Compound  Space group  Case  measured  Theory  Theoretical electronic band gap [eV]
trigonal InGa3As3Sb  #156  -  -  LDA  0.00
tetragonal PtPd5As  #123  -  -  MS-B86bl  0.00
tetragonal GaAl2N3  #119  -3% uniaxial strain along [001]  GaAl2N3 (alloy, P63mc): band gap 4.87 eV (film, optical transmittance and reflectance)  HSE06  4.51
trigonal PtPbBiO6  #149  -1.2% biaxial strain in the (0001) plane  -  HSE06  0.00
tetragonal ScZrV2Sb2  #107  -  -  HSE06  0.00
hexagonal Ta2V3N5  #187  -  -  HSE06  0.00
tetragonal LiIn2SbS2  #119  -  -  GAM  0.00
tetragonal SrRh2B2N  #139  -  -  optB88-vdW  0.00
orthorhombic LaTaO4  -  +3% biaxial strain in the (100) plane  -  PBEsol  3.57
rhombohedral YPdSi2  #166  -  -  HSE06  0.00
R-Nb2O5  C2/m  +2% uniaxial strain along [010], other dimensions held  unstrained Nb2O5 (amorphous): band gap 3.4 eV  DD-r2SCANH  4.36
monoclinic YAlN2  #10  -  -  PBEsol  0.70
monoclinic SrPbC4N4S4  #5  -  -  HSE06  3.83
cubic MgPdCuGe  #216  -  -  LDA  0.00
tetragonal NbNi2Cu  #123  on the lattice of NbIr2Cu  -  HISS  0.00
Na3HF2  Immm  -  -  RS-DDH  8.36
monoclinic Al3PAsSb  #8  at 0.5 GPa  -  TASK  1.69
cubic Nb3Zn  #221  -  -  WC  0.00
trigonal Be4CdZn3Se8  #156  -  -  r2SCAN  2.10
monoclinic Ca2MgN2  #12  on the lattice of Ca2MnN2  -  HSE06  0.72
rhombohedral Ag3TiF7  #160  +2% uniaxial strain along [11-20]  -  HSE06  3.36
tetragonal Sc4HfZrIn2  #139  -  -  LAK  0.00
rhombohedral ordered Sn0.5Ge0.5  #166  at 1 GPa  -  LDA  0.00
Mg3HgTe4  Pm  -  -  HSE06  1.86
rhombohedral Cd4PbS5  #160  on the lattice of Cd4HgS5  -  revM06  3.40
orthorhombic La2InSi2  #71  -  -  vdW-DF-cx  0.00
CoPtAl2  Pmc21  -  -  HSE06  0.00
NbTi3C2N2  I4/mmm  -  -  r2SCAN+D3(BJ)  0.00
orthorhombic InS  Pnnm  -  band gap 1.9 eV (orthorhombic)  HSE12  1.87
trigonal CuAu2PdIn  #156  -  -  PBEsol  0.00
Zn4S2SeTe  I-42m  -  -  PBE0  2.99
tetragonal La2GeMoO8  #82  +1.6% biaxial strain in the (001) plane  -  HSE06  3.91